First-principles data

Task: estimate the HSE03 result for FeCo2Ga [Fm-3m].
Answer: density of states within about 0.2 eV of the Fermi level 0.790 states/eV per atom, spin polarisation near the Fermi level -67.31 % and largest spin moment on one atom 3.230 μB

Task: estimate the HSE06 hybrid DFT result for Ga2AlN2P [Imm2] (+1.5% biaxial strain in the (100) plane).
Answer: volume 14 Å³/atom

Q: What does DFT (PBEsol) give for Rb2SeI4 [I4/mmm, no. 139]?
A: The elastic Debye temperature is 105.7 K.

Q: What does HSE06 hybrid DFT give for YZn2Ga2 [Fmmm, no. 69]?
A: The density of states within about 0.4 eV of the Fermi level is 0.206 states/eV per atom.

Task: estimate the r2SCAN meta-GGA result for TaHfWMo [F-43m, no. 216].
Answer: volume 17 Å³/atom

Task: estimate the r2SCAN meta-GGA result for Ti4InAl [P-6m2, no. 187].
Answer: density 5.288 g/cm³, mean distance to the nearest neighbour 2.666 Å, lattice constant a 4.640 Å, lattice constant c 5.614 Å and mean distance from the Ti site to its first shell of neighbours 2.949 Å

Q: What does PET-OMAD-S (machine-learned potential) give for 2H-BaNiO3 [P63/mmc]?
A: The volume is 13 Å³/atom.
As measured, it has a volume of 13.20 Å³/atom (diffraction).

Q: What does PET-MAD-S 1.6 (machine-learned potential) give for CdZn3STe3 [R3m, no. 160]?
A: The formation energy is -0.6 eV/atom.